AgHg₂GaTe₄ (I4̄2m)
functional: WC
cell volume per atom: 32.7 Å³ per atom

Li₂BiSbSe₄ (P2/m)
functional: r²SCAN
cell volume per atom: 23.8 Å³ per atom

Ag4Au2TaNbSe8 (P-4m2)
functional: r²SCAN
cell volume per atom: 29.3 Å³ per atom

LiCuInAlTe₄ (I4̄)
functional: vdW-DF2
cell volume per atom: 33.2 Å³ per atom

MgCd₂Zn₂O₅ (R3m), ε_biax = -2% in the (101̄0) plane
functional: SevenNet-0+D3(BJ) (machine-learned potential)
cell volume per atom: 13.6 Å³ per atom

GaAlNP (R3m), ε_biax = -1% in the (0001) plane
functional: TM
cell volume per atom: 15.2 Å³ per atom

8H-ZnS (P6₃mc), ε_biax = -3.6% in the (101̄0) plane
functional: MACE-MPA-0 (machine-learned potential)
cell volume per atom: 19.4 Å³ per atom
expt.: unstrained ZnS (8-layer polytype, P63mc): volume 19.71 Å³/atom (diffraction)

BaSrW₂O₈ (I4̄)
functional: GGA-PBEsol
cell volume per atom: 15.4 Å³ per atom

CdTl₂Cl₂ (I4/mmm)
functional: PET-MAD-S 1.6 (machine-learned potential)
cell volume per atom: 36.5 Å³ per atom

LaLuFe₂O₆ (R32)
functional: PET-OMat-S (machine-learned potential)
cell volume per atom: 12.0 Å³ per atom

PtAs2 (Pa-3)
functional: AM05
cell volume per atom: 17.8 Å³ per atom
expt.: volume 17.71 Å³/atom (diffraction)

BaSrPt₂Ge₆ (Amm2)
functional: HSE
cell volume per atom: 21.0 Å³ per atom

KTlH₂F₄ (I422)
functional: r²SCAN
cell volume per atom: 14.4 Å³ per atom

ZnPd₃ (I4/mmm)
functional: PET-OMat-S (machine-learned potential)
cell volume per atom: 15.0 Å³ per atom

Al₂Tl₂SSe₃ (P3m1)
functional: r²SCAN
cell volume per atom: 23.1 Å³ per atom

LaYCu₂Si₂ (P3̄m1)
functional: PET-MAD-S 1.6 (machine-learned potential)
cell volume per atom: 20.1 Å³ per atom